First-principles data

Task: estimate the HLE16 result for a two-dimensional (2D) nanosheet of monoclinic PbMnBr4 (#10) (1-layer).
Answer: CBM depth below vacuum 5.35 eV

Task: estimate the PBEsol result for an In atom occupying a Ge lattice site (InGe) in orthorhombic ordered Sn0.125Ge0.125Si0.75 (#38) (1/4 substitution).
Answer: calculated E_LUMO − E_HOMO 0.000 eV

Q: What does r²SCAN+D3(BJ) give for HfS2 (Fd-3m)?
A: The calculated band gap is 0.86 eV.
In experiments on HfS2 (P-3m1), the band gap is 1.96 eV.

Q: What does r2SCAN give for the (110) surface of Mn2CoSn (F-43m) (8.4 Å film)?
A: The calculated band gap is 0.00 eV.

Task: estimate the PBEsol result for NbNi2Al (P4/mmm) (remark: without LO-TO splitting).
Answer: highest optical phonon frequency at Γ 329 cm-1

Task: estimate the r²SCAN+D3(BJ)+SOC result for a neutral vacancy on the Na sublattice (VNa) in rhombohedral KNa2Ag3P2 (#166) (calculated in a cell of 32 atoms).
Answer: calculated widest gap in the density of states around E_F 0.807 eV and calculated E_LUMO − E_HOMO 0.000 eV

Q: What does r2SCAN give for neutral interstitial N (N_i) in monoclinic Hf3Zr2CN4 (#12) (30-atom cell, chemical potentials of the pure elements) (remark: doubtful: it includes the strain energy of another functional's geometry)?
A: The energy of formation is 3.12 eV.

Task: estimate the r²SCAN+D3(BJ) result for monoclinic Ga2AlInSe6 (#8).
Answer: conduction-band effective mass 0.17 m₀

Q: What does PBEsol give for a neutral Se vacancy in Sc4SeS3 (Cmmm) (32-atom cell, from the pure elements)?
A: The energy of formation is 3.38 eV.

Task: estimate the r2SCAN result for Ni8CuRhAl10 (I4/mmm).
Answer: average volume per atom 12.0 Å³/atom

Task: estimate the EAM (force field) result for the (10-10) surface of hexagonal FeCo4Pt (#191) (film 6.9 angstroms in thickness).
Answer: surface energy σ 2.29 J/m2

Q: What does HSE06 give for the (110) surface of tetragonal Hf4VN4 (#87) (film 9.8 angstroms in thickness)?
A: The calculated band gap is 0.00 eV.

Q: What does PBEsol+U give for a neutral Al-on-Zn antisite (AlZn) in tetragonal BaZnGa2Al (#119) (calculated in a cell of 25 atoms)?
A: The electronic DOS in a window of about ±0.4 eV centered on the Fermi energy is 0.320 states/eV per atom.

Q: What does MN12-SX give for Ni substituting for S in GaS (R-3m) (1 in 14)?
A: The calculated widest gap in the density of states around E_F is 1.878 eV and the calculated E_LUMO − E_HOMO is 1.878 eV.
In experiments on GaS (3-layer polytype, R-3m), the band gap is 2.55 eV (film, room-temperature photoluminescence).

Q: What does r2SCAN give for monoclinic VNi2 (#12)?
A: The average volume per atom is 11.1 Å³/atom.
Measurements on VNi2 (Immm) find a volume of 11.57 Å³/atom (diffraction).

Q: What does DD-r²SCANH give for a N atom occupying an O lattice site (NO) (site 4 of 4) in orthorhombic Mg3Zn4O7 (#44) (1/14 substitution)?
A: The calculated E_LUMO − E_HOMO is 3.403 eV, the M_tot per cell is 1 Bohr magnetons and the largest single-site spin moment (m_max) is 0.700 Bohr magnetons.

Task: estimate the r²SCAN+SOC result for a neutral Ga vacancy (site 1 of 2) in BaSrGa2Al2 (P4mm) (24-atom cell, from the pure elements).
Answer: energy of formation 2.25 eV

Q: What does OFR2 give for MgNi3F8 (R-3m)?
A: The net magnetic moment μ is 0.50 Bohr magnetons per atom.

Task: estimate the HISS result for a neutral vacancy on the Se sublattice (v_Se) (site 6 of 7) in monoclinic VPt3SSe7 (#6) (calculated in a cell of 24 atoms).
Answer: M_tot per cell 3.867 Bohr magnetons and largest single-site spin moment (m_max) 1.734 Bohr magnetons

Q: What does HSE06 give for tetragonal BaCuGa3 (#107) (remark: doubtful: it includes the strain energy of another functional's geometry)?
A: The heat of formation is -0.37 eV/atom.

Q: What does LDA give for GeSb4Se4 (P-3m1)?
A: The bulk modulus B is 51 GPa.

Q: What does TASK give for the (110) surface of cubic AcSCl (#216) (film 22.1 angstroms in thickness)?
A: The IP is 5.07 eV.

Task: estimate the HSE06 result for a neutral vacancy on the As sublattice (VAs) (6-fold site) in orthorhombic BaSrZnAs2 (#36) (calculated in a cell of 30 atoms).
Answer: calculated widest gap in the density of states around E_F 0.591 eV and calculated E_LUMO − E_HOMO 0.000 eV

Task: estimate the HSE06 result for the (100) surface of Cd5S2Se3 (Imm2) (8.5 Å film).
Answer: surface energy σ 0.33 J/m2